DFT results

lithium hexafluoroaurate (LiAuF₆) (space group R3̄), (0001) plane strained biaxially by +1.6% by r2SCAN -> cell volume per atom 12.4 Å3/atom
ordered MgSe₀.₂₅Te₀.₇₅ (space group P3m1), (0001) plane strained biaxially by -1% by PET-MAD-S 1.6 (machine-learned potential) -> cell volume per atom 31.4 Å3/atom
BaPbZr₂O₆ (space group P4/mmm) by WC -> cell volume per atom 14.5 Å3/atom
MgB2Br8 (space group P-3m1), at 4 GPa by PBE+D3(BJ) -> cell volume per atom 22.9 Å3/atom
TaWSe₄ (space group P6̄m2), (0001) plane strained biaxially by +1.5% by PBE+D3(BJ) -> cell volume per atom 20.9 Å3/atom
ordered Sn₀.₁₂₅Si₀.₈₇₅ (space group P4̄3m), (001) plane strained biaxially by +0.5% by optB88-vdW -> cell volume per atom 22.3 Å3/atom
eta-Cu₂In (space group P6₃/mmc) by PBE -> cell volume per atom 15.5 Å3/atom
marcasite-type ruthenium diphosphide (space group Pnnm) by PBE -> cell volume per atom 14.7 Å3/atom [lab value: volume 14.42 Å³/atom (diffraction)]
iridium (Ir) by r2SCAN+rVV10 -> cell volume per atom 14.2 Å3/atom [lab value: volume 14.15 Å³/atom (diffraction)]
MoV₄N₅ (space group R3̄m), pressurized to 8 GPa by PBEsol -> cell volume per atom 8.6 Å3/atom
Al2NP (space group P3m1) by PBEsol -> cell volume per atom 14.9 Å3/atom
Sc₂GaAl₃N₆ (space group Cm) by PET-OMAD-S+D3(BJ) (machine-learned potential) -> cell volume per atom 9.3 Å3/atom